Computed values

formula & symmetry & case & expt. & functional & remark & result \\
\hline
Ba₂In₆Cd & No. 164 & - & - & MACE-MPA-0 (machine-learned potential) & - & formation energy -0.36 eV per atom \\
Y₄PSe₂Te & No. 10 & - & - & r2SCAN & - & mean distance from the Te site to its 6 nearest neighbours 3.041 Å \\
TiW₄Se₁₀ & No. 164 & - & - & HSE06 & doubtful: it includes the strain energy of another functional's geometry & formation energy -0.48 eV per atom \\
hafnium trisulphide (HfS₃) & No. 11 & uniaxial [100] strain of -3% & HfS3 (monoclinic ZrSe3-type, P21/m): smallest direct gap 2.3 eV (nanostructure, UV-vis-NIR absorption) & TASK & - & calculated smallest direct gap 2.006 eV \\
PbCd₄S₃Te₂ & No. 139 & - & - & MS-PBEl & doubtful: it includes the strain energy of another functional's geometry & formation energy -0.33 eV per atom \\
In₄SnSe₈ & No. 160 & - & - & LDA & - & density of states within about 0.4 eV of the Fermi level 0.417 states/eV per atom \\
CoNi₅Ir & No. 107 & - & - & LDA & - & magnetic moment 0.64 μB per atom \\
Sr₂FeCuO₄ & No. 12 & - & - & PBEsol & - & largest spin moment on one atom 2.360 μB \\